{"formula": "ordered Mg0.8Zn0.2Te", "sg": "R-3m", "xc": "HSE06 hybrid DFT", "computed band gap [eV]": 0.34}
{"formula": "ordered SrAuAs0.5Sb0.5", "sg": "P-6m2", "xc": "HSE06 hybrid DFT", "computed band gap [eV]": 0.00}
{"formula": "Zr4AlCdC2", "sg": "P-6m2", "xc": "r2SCAN meta-GGA", "computed band gap [eV]": 0.00}
{"formula": "MgIn2Se2Te2", "sg": "C2", "xc": "HSE06 hybrid DFT", "computed band gap [eV]": 1.91}
{"formula": "NiAs-type NbS", "sg": "P63/mmc", "case": "at 5 GPa", "xc": "LDA (VWN)", "computed band gap [eV]": 0.00}
{"formula": "UAsS", "sg": "P4/nmm", "xc": "r2SCAN meta-GGA", "computed band gap [eV]": 0.00, "experiment": "band gap = 0 eV (a metal, no gap)"}
{"formula": "ordered Sn0.75Ge0.25Te", "sg": "Cmmm", "xc": "WC", "computed band gap [eV]": 0.00}
{"formula": "Y2Al3Si2", "sg": "C2/m", "case": "(100)-plane biaxial strain: -1.2%", "xc": "HISS", "computed band gap [eV]": 0.00}
{"formula": "scandium thiophosphate", "sg": "P-1", "xc": "MN15", "computed band gap [eV]": 4.50}
{"formula": "MgYRh2Si2", "sg": "P-3m1", "xc": "r2SCAN+SOC", "computed band gap [eV]": 0.00}
{"formula": "CrO", "sg": "P42/mmc", "xc": "HSE06 hybrid DFT", "computed band gap [eV]": 3.11}
{"formula": "TiVCr2N4", "sg": "Pmm2", "xc": "DFT (PBEsol)", "remark": "doubtful", "computed band gap [eV]": 0.00}
{"formula": "LuSF", "sg": "R-3m", "xc": "r2SCAN+D3(BJ)-ATM", "computed band gap [eV]": 2.70}
{"formula": "Ag3SnTe4", "sg": "Pmn21", "xc": "DFT (PBEsol)", "computed band gap [eV]": 0.00}
{"formula": "C4H12Br4CuN2", "sg": "C2/c", "case": "at 12 GPa", "xc": "HSE06+D3", "computed band gap [eV]": 1.75}
{"formula": "ErAgTe2", "sg": "P-421m", "case": "1 GPa", "xc": "DFT (PBEsol)", "computed band gap [eV]": 0.00}
{"formula": "sodium chromite", "sg": "C2/m", "xc": "DFT (PBEsol)", "computed band gap [eV]": 1.50}
{"formula": "Sr2CaHf3O9", "sg": "Pm", "xc": "HSE06 hybrid DFT", "computed band gap [eV]": 5.94}
{"formula": "C6H12N2PdS4", "sg": "P-1", "case": "(100)-plane biaxial strain: -2%", "xc": "HSE06+D3", "computed band gap [eV]": 3.42}
{"formula": "Mg2Cd5Te7", "sg": "R3m", "case": "+0.75% biaxial strain in the (0001) plane", "xc": "r2SCAN meta-GGA", "computed band gap [eV]": 1.48}
{"formula": "YBa2Ag3O6", "sg": "P4/mmm", "case": "4 GPa", "xc": "MS2", "computed band gap [eV]": 0.00}
{"formula": "alpha-Sr2VO4", "sg": "I4/mmm", "case": "-1.5% biaxial (100) strain at constant perpendicular cell length", "xc": "PBEsol+DMFT", "computed band gap [eV]": 0.00, "experiment": "Sr2VO4 (I4/mmm): band gap = 0.2 eV (film, optical conductivity)"}
{"formula": "SrRuAs", "sg": "P4/nmm", "xc": "HSE06+D3(BJ)", "computed band gap [eV]": 0.00}
{"formula": "RuFeCoGa", "sg": "P42/mmc", "xc": "HSE06 hybrid DFT", "computed band gap [eV]": 0.00}
{"formula": "Mo3Au", "sg": "Pm-3n", "xc": "DFT (PBEsol)", "computed band gap [eV]": 0.00}
{"formula": "Cs2PbGe2Te4", "sg": "C2/m", "xc": "HSE06 hybrid DFT", "computed band gap [eV]": 1.00}
{"formula": "Li2MgI4", "sg": "Cmmm", "xc": "GW (G0W0@r2SCAN)", "computed band gap [eV]": 5.41}
{"formula": "Li2CdTe2", "sg": "P21/m", "case": "at 1.5 GPa", "xc": "GW (G0W0@HSE06)", "computed band gap [eV]": 2.03}
{"formula": "ScIn3S6", "sg": "R32", "case": "R32 order with 50% unlike pairs", "xc": "HSE06 hybrid DFT", "computed band gap [eV]": 2.15}
{"formula": "TiNb3S8", "sg": "P-3m1", "xc": "HSE06+D3(BJ)", "computed band gap [eV]": 0.00}
{"formula": "Mn5CoNi", "sg": "R3m", "case": "(0001)-plane biaxial strain: +2%", "xc": "r2SCAN+rVV10", "computed band gap [eV]": 0.00}
{"formula": "Zn3Se2S", "sg": "Pm", "xc": "mBJ", "computed band gap [eV]": 3.02}